How well do first-principles methods describe C9H9NO3S (P-1)?

Volume. Calculations give 9.39 Å³/atom with r2SCAN+rVV10. Experiment gives 9.98 Å³/atom (296 K, diffraction).